Calculated properties

Within GGA-PBEsol, a sheet of IrO2 is found to have a lowest zone-centre optic mode frequency (negative when imaginary) of 395.3 1/cm.
ScGaN2 (space group R-3m) was studied in HSE, where its computed minimum direct band gap equals 4.016 eV.
AgCuIn$_2$Se$_4$ (space group Ama2) was studied in PET-OMat-S (machine-learned potential), where its bulk elastic modulus equals 47 GPa.
NiN$_6$H$_{12}$O$_4$ (space group C2/m) was studied in r2SCAN+rVV10, where its V/N equals 7.8 Å^3/atom.
Within WC, Mg$_5$HgO$_6$ (space group C2/m) is found to have a computed band gap of 1.42 eV.
Within r²SCAN, LuAuGe (space group P63mc) is found to have a V/N of 20.0 Å^3/atom. Experiment gives it a volume of 19.68 Å³/atom (diffraction).
Within GGA-PBEsol, Y$_3$LuSi$_6$N$_8$O$_6$ (space group Cm) is found to have an average distance from the Lu site to its 9 nearest neighbors of 2.509 Å.
ordered AlP$_{0.6}$As$_{0.4}$ (space group I$\bar{4}$m2) was studied in PET-OMat-S+D3(BJ) (machine-learned potential), where its modulus of rigidity (Hill average) equals 43.62 GPa, its Young's modulus (Voigt–Reuss–Hill average) equals 111.2 GPa, its single-crystal elastic constant C11 equals 149.6 GPa, its single-crystal elastic constant C12 equals 34.97 GPa, its single-crystal elastic constant C13 equals 63.08 GPa and its single-crystal elastic constant C33 equals 119.8 GPa.
CrMoO$_6$ (space group P4mm) was studied in PET-OMAD-S (machine-learned potential), where its V/N equals 13.6 Å^3/atom.
Within GGA-PBE, Ba2HfS4 (space group I4/mmm) (+1.5% biaxial strain in the (100) plane, other dimensions held) is found to have a mean nearest-neighbour (NN) spacing of 2.708 Å and a longest Ba–neighbour distance in the first coordination sphere of 3.550 Å.
TiNbC (space group R3m) was studied in r²SCAN, where its electronic density of states near the Fermi level (within about 0.2 eV) equals 0.701 states/eV per atom and its average Fermi velocity equals 3.472 10⁵ m/s.
Ge3Sn (space group P-4m2) (+2% biaxial strain in the (100) plane) was studied in DFT-LDA, where its electronic density of states near the Fermi level (within about 0.2 eV) equals 0.070 states/eV per atom, its energy relative to the unstrained structure equals 7.705 meV per atom and its direction-averaged in-plane stress σ$_{ip}$ (positive for tension) equals 2.413 GPa.
Within PET-OMat-S (machine-learned potential), ordered Sn$_{0.125}$Si$_{0.875}$ (space group Pm) (+1.5% biaxial strain in the (100) plane) is found to have an energy relative to the unstrained structure of 5.586 meV per atom and a direction-averaged in-plane stress σ$_{ip}$ (positive for tension) of 2.651 GPa.
orthorhombic stannous selenide (space group Pnma) was studied in DFT-LDA, where its bulk elastic modulus equals 38 GPa. In the lab, SnSe (Pnma) shows a bulk modulus of 31.1 GPa (alpha-SnSe, GeS type, orthorhombic Pnma, synchrotron powder XRD in DAC).
CsCl-type CoSi (space group Pm-3m) was studied in GGA-PBE, where its V/N equals 10.8 Å^3/atom.
beta-cristobalite silicon(IV) oxide (space group Fd$\bar{3}$m) (+3.6% uniaxial strain along [001], other dimensions held) was studied in GLLB-SC (remark: doubtful), where its reciprocal of the direction-averaged inverse hole effective mass equals 1.353 mₑ.
MnP-type nickel monosilicide (space group Pnma) was studied in GGA-PBE, where its E$_f$ equals -0.50 eV atom⁻¹. As measured, it has a formation enthalpy of -85.9 kJ/mol.
Within GGA-PBEsol, Sc3TiAl2O9 (space group P4/mmm) is found to have a crystallographic density D$_x$ of 4.189 g/cm^3, a mean nearest-neighbour (NN) spacing of 1.952 Å, a cell parameter a of 3.686 Å, a c of 11.11 Å and an average distance from the Sc site to its 12 nearest neighbors of 2.619 Å.
CsKTe (space group F-43m) (on the lattice of CsKSe) was studied in r2SCAN+D4, where its modulus of rigidity (Hill average) equals 1.44 GPa, its Young's modulus (Voigt–Reuss–Hill average) equals 4.25 GPa, its single-crystal elastic constant C11 equals 30.56 GPa, its single-crystal elastic constant C12 equals 23.93 GPa and its single-crystal elastic constant C44 equals 0.76 GPa.
Within GGA-PBEsol, fluorite-type cobalt disilicide (space group Fm$\bar{3}$m) (+1% biaxial strain in the (001) plane) is found to have a V/N of 12.7 Å^3/atom. In the lab, unstrained CoSi2 (Fm-3m) shows a volume of 12.87 Å³/atom (diffraction).
Within PBE0, ordered GaP$_{0.5}$As$_{0.5}$ (space group Pm) is found to have a computed band gap of 2.63 eV. As measured, GaP0.5As0.5 (alloy, F-43m) has a band gap of 2.0 eV (300 K).
Within LDA+U, marcasite-type iron diselenide is found to have a V/N of 15.9 Å^3/atom. When it is measured, the volume is 16.51 Å³/atom (148 K, diffraction).
Sc2AlN3 (space group Immm) (-3% biaxial strain in the (001) plane) was studied in CHGNet 0.3.0+D3(BJ) (machine-learned potential), where its energy relative to the unstrained structure equals 21.25 meV per atom and its direction-averaged in-plane stress σ$_{ip}$ (positive for tension) equals -12.07 GPa.
BaSrZr2O6 (space group Amm2) was studied in AM05, where its reciprocal of the direction-averaged inverse hole effective mass equals 1.284 mₑ.
Within PET-OMAD-S (machine-learned potential), Cd3SSeTe (space group Imm2) is found to have a V/N of 28.8 Å^3/atom.
Within rigid-ion Morse (force field), MgZn$_2$O$_3$ (space group P3m1) (-3% biaxial strain in the (0001) plane, other dimensions held) (remark: without LO-TO splitting) is found to have a highest Γ-point phonon frequency of 759 1/cm.
Sr$_3$CdIrO$_6$ (space group R$\bar{3}$c) was studied in HSEsol, where its magnetic moment equals 0.09 μB per atom.
Within Tersoff (force field), wurtzite ZnO (space group P63mc) (-0.5% uniaxial strain along [0001]) is found to have a V/N of 11.8 Å^3/atom. When unstrained ZnO (P63mc) is measured, the volume is 11.90 Å³/atom (298 K, diffraction).
Within TPSS, HfMoN$_2$F$_2$ (space group P$\bar{4}$m2) (on the lattice of HfZrN2F2) is found to have a magnetic moment of 0.33 μB per atom.
SrCaZr$_2$O$_6$ (space group Fm$\bar{3}$m) was studied in rigid-ion Morse (force field), where its V/N equals 14.2 Å^3/atom.
Within GGA-PBE, cubic PbZrO3 (space group Pm-3m) (remark: doubtful) is found to have a mean nearest-neighbour (NN) spacing of 2.266 Å.
Within PBEsol+SOC, L12 Pt$_3$Al is found to have an electronic density of states near the Fermi level (within about 0.2 eV) of 0.639 states/eV per atom and an average Fermi velocity of 3.561 10⁵ m/s.